First-principles data

HSE06 predicts that AuAsO₄ [I4̄, no. 82] has an electron effective mass m* of 2.18 m_0.

HSE06 gives SnCdSe2 [P63mc] a theoretical E_gap of 0.69 eV.

vdW-DF-cx gives ZnMgLi₂ [Fm3̄m, no. 225] an electronic DOS in a window of about ±0.2 eV centered on the Fermi energy of 0.345 states/eV per atom, a ⟨vF⟩ of 9.663 10⁵ m/s, a Voigt–Reuss–Hill shear modulus of 23.79 GPa, a polycrystalline Young's modulus (Hill) of 59.70 GPa, an elastic stiffness c11 of 51.94 GPa and an elastic stiffness c12 of 34.84 GPa.

r²SCAN predicts that AlGa₂P₃ [I4̄m2, no. 119] (remark: without LO-TO splitting) has a highest optical phonon frequency at Γ of 454 cm-1.

MACE-MPA-0 (machine-learned potential) predicts that paratellurite (tellurium dioxide) (+2.4% uniaxial deformation along [100], cell otherwise fixed) has a strain energy Es of 1.324 meV/atom and a uniaxial stress σ (positive in tension) of 1.059 GPa.

r²SCAN predicts that ZrSc₂CaO₆ [R3, no. 146] (under 2.5 GPa pressure) has a lowest optical-branch frequency at the BZ center (negative for an imaginary mode) of 180.7 cm-1, a ⟨ε∞⟩ of 4.181, an orientationally averaged refractive index in the long-wavelength limit of 2.045 and a birefringence Δn (ne − no) of -0.069.

HSE06 gives CuScSiTe4 [I-4] an electron effective mass m* of 0.80 m_0.

PBEsol gives ZnRh₂Ba₂ [Immm, no. 71] an enthalpy of formation of -0.26 eV per atom.

PBEsol gives AlCu₂Ta [Fm3̄m, no. 225] (remark: without LO-TO splitting) a highest optical phonon frequency at Γ of 271 cm-1.

PBEsol predicts that SnGaIn₄Sc₆ [I4/mmm, no. 139] has a bulk modulus B0 of 75 GPa.

sX-LDA gives HfTiO4 [P21/m] a theoretical minimum vertical band gap of 5.290 eV.

PBEsol gives GeSi₃ [I4̄2d, no. 122] (+3% uniaxial deformation along [100], cell otherwise fixed) (remark: without LO-TO splitting) a highest optical phonon frequency at Γ of 475 cm-1. In experiments on Si0.75Ge0.25 (diamond-type random alloy, Fd-3m), the highest zone-centre phonon is 502 cm⁻¹ (film, 300 K, Raman scattering).

vdW-DF3-opt1 predicts that SnInCu [R3̄m, no. 166] (remark: doubtful: it includes the strain energy of another functional's geometry) has an enthalpy of formation of -0.01 eV per atom.

PBEsol gives KNaTl2Si2 [P4mm] an enthalpy of formation of 0.17 eV per atom.

WC predicts that In₂B₂PSbAs₂ [Pm, no. 6] has a volume of 21.0 A^3/atom.

HSE06+D3(BJ) predicts that VReS3Te [P3m1] (on the lattice of MoReS3Te) has a theoretical E_gap of 0.00 eV.